First-principles data

With DFT-r2SCAN, we obtain for the La$_8$Ir$_{24}$ZnGa$_{15}$(001) surface (Cmm2, No. 35) a surface formation energy of 1.8 J/m².

With DFT-HSE06, we obtain for DyRhO3 (Pnma) (remark: 4f levels left out) a calculated E$_{gap}$ of 2.6 eV.

With DFT-HSE06, we obtain for MgGaAlSe$_4$ (I-4, No. 82) a net magnetization of 0.0 μ_B/atom.

With r²SCAN+rVV10, we obtain for Mg24Zn7NiTe32 (R3m) a B$_0$ of 41 GPa.

Calculations on the B27 titanium monosilicide(210) surface with DFT-PBEsol yield a WF of 4.5 eV.

Calculations on YBi$_3$Ru$_4$O$_{14}$ (R-3m, No. 166) with DFT-r2SCAN yield a density of 8.20 g cm⁻³, an energy relative to competing phases of 8 meV/atom, a cohesive energy (E$_{coh}$) of 4.98 eV per atom and a total DOS at the Fermi energy of 0.26 per eV per atom.

Calculations on the TaNb$_2$Mo$_2$(010) surface (Cmcm, No. 63) with DFT-r2SCAN (remark: on the Nb side of (010), with the saddle 0.43 eV below the gas) yield a r2SCAN H$_2$O(g) dissociative chemisorption barrier of 0.00 eV.

Calculations on Li2PtSb (F-43m) with r²SCAN+rVV10 yield a net magnetization of 0.0 μ_B/atom.

Calculations on La3GaO6 (Cmc21) with a fit to the RPA's screening (on r²SCAN's bands) yield an inverse screening radius of 1.39 Å⁻¹.

Calculations on orthorhombic distrontium silicide (temperature: 300) with Boltzmann equation in r²SCAN yield a κ$_l$,avg (300 K, phonon BTE, r2SCAN) of 1.52 W/m·K, a κ$_{lat}$ along the lowest-conductivity axis (T = 300 K, BTE, r²SCAN) of 1.39 W/m·K, a max/min LTC anisotropy at 300 K (DFT-r2SCAN + BTE) of 1.19, a mean relative phonon linewidth at 300 K (BTE, r2SCAN) of 2.20 % and a fraction of the phonon thermal conductivity carried by interband tunneling at 300 K (r2SCAN BTE) of 8.79 %.

Calculations on diamond-cubic germanium (Fd-3m, No. 227) with DFT-r2SCAN yield a density of 5.28 g cm⁻³, an energy relative to competing phases of 1 meV/atom and a cohesive energy (E$_{coh}$) of 3.88 eV per atom. In experiments on Ge (Fd-3m), the density is 5.32 g/cm³ (diamond, 298 K) and the cohesive energy is 372 kJ/mol (0 K).

Calculations on F in an interstitial position in Pt$_2$Te (P6$_3$/mmc, No. 194) with DFT-r2SCAN yield a volume change on inserting one F atom of 19.7 Å³ and a change in total magnetization of the cell upon insertion of one F atom of 0.00 Bohr magnetons.

Calculations on MoIn$_7$Ga$_8$Sb$_{16}$ (I-42m, No. 121) with DFT-HSE06 yield a calculated E$_{gap}$ of 0.4 eV.

With DFT-r2SCAN, we obtain for the ZnAl$_2$GeN$_4$(010) surface (Pmn2$_1$, No. 31) (remark: on (010), next to N and Zn) an E$_{ads}$(dissociated H$_2$, adjacent fragments, r2SCAN) of -1.43 eV.

With r²SCAN+rVV10, we obtain for RbTlS$_4$ (P1, No. 1) a calculated E$_g$ (direct) of 2.02 eV.

Calculations on the parkerite-type Rh$_3$Bi$_2$Se$_2$(001) surface with DFT-r2SCAN yield an O adsorption energy (r2SCAN) of 2.052 eV, a ΔE_OOH* (r2SCAN) of 4.04 eV and an atomic oxygen adsorption energy minus OOH adsorption energy from the r²SCAN meta-GGA of -1.98 eV.

With DD-r²SCANH with spin-orbit coupling, we obtain for In$_5$As$_3$S$_3$ (Pmm2, No. 25) a calculated E$_{gap}$ of 1.2 eV.

Calculations on Sc$_2$GeO$_5$ (C2/c, No. 15) with DFT-HSE06 (remark: without LO-TO splitting) yield a highest-frequency Γ mode without LO–TO splitting of 858 cm⁻¹.

With DFT-HSE06, we obtain for SrCuSF (P4/nmm) a calculated E$_{gap}$ of 3.0 eV. Experimentally, it has a band gap of 3.1 eV.

Calculations on the Zn$_3$SeS$_2$(010) surface (Cc, No. 9) with band alignment in G0W0 (on r²SCAN's bands) yield an E$_{vac}$ − E$_{VBM}$ at the G0W0 level of 7.13 eV, an electron affinity from one-shot GW of 3.76 eV, a height of the G0W0 conduction band minimum above the proton reduction level at pH 7 of 0.26 eV, a G0W0 driving force for oxygen evolution at pH 7 of 1.88 eV and a min(HER margin, OER margin) at pH = 7 (G0W0, lowest-energy facet) of 0.26 eV.

With the study of a defect (r²SCAN+rVV10, against HSE06's band edges), we obtain for Mg at the Sc position in ScInSe$_2$ (R-3m, No. 166) a defect formation energy (DFE) with E$_F$ at the center of the band gap, under defect-favoring growth conditions of -0.17 eV.

Calculations on Zr$_2$Zn$_3$Al (R-3m, No. 166) with DFT-r2SCAN yield a modulus of rigidity of 75 GPa and an elastic modulus (E) of 186 GPa.

Calculations on AlSiTe (R-3m, No. 166) with optB86b-vdW yield a net magnetization of 0.0 μ_B/atom.

Calculations on La$_2$Cu$_2$Al (Immm, No. 71) with r²SCAN+rVV10 yield a B$_0$ of 62 GPa.

Calculations on the Rb$_2$Sb$_4$S$_7$(001) surface (P2$_1$/c, No. 14) with DFT-r2SCAN yield a surface formation energy of 0.2 J/m².

With the study of a defect in HSE06 (with r²SCAN+rVV10's lattice and size correction), we obtain for interstitial H in ZrNI (R-3m) a HSE06 acceptor ionisation energy of the defect, measured from the top of the valence band of 1.10 eV, a distance of the deepest charge transition level from the closer band edge, calculated with HSE06 of 0.41 eV, an interstitial H donor level below the CBM (HSE06) of 0.41 eV and a HSE06 defect formation energy of interstitial hydrogen in the +1 charge state (Fermi level at the VBM, H$_2$ gas reservoir) of 0.28 eV.

With DFT-r2SCAN, we obtain for FeCo6Ga5 (Cmmm) a modulus of rigidity of 95 GPa and an elastic modulus (E) of 243 GPa.

Calculations on the Y$_{15}$Ag$_{16}$RhSe$_{32}$(01-1) surface (P1, No. 1) with DFT-r2SCAN (remark: perhaps lowered by a distortion) yield a surface formation energy of 0.6 J/m².

Calculations on 1T-manganese diselenide (P-3m1, No. 164) with DFT-r2SCAN yield a modulus of rigidity of 13 GPa and an elastic modulus (E) of 34 GPa.

Calculations on Nb2MoB2 (P4/mbm) with DFT-r2SCAN yield a modulus of rigidity of 197 GPa and an elastic modulus (E) of 476 GPa.

Calculations on a (11-22) slab of yttrium hexacyanocobaltate(III) (P6$_3$/mmc, No. 194) (spin polarization neglected) with DFT-r2SCAN (remark: may be polar) yield a surface formation energy of 0.7 J/m².

Calculations on the (11-23) surface of Sr3PbNiO6 (R-3c) with DFT-r2SCAN yield a surface formation energy of 0.8 J/m².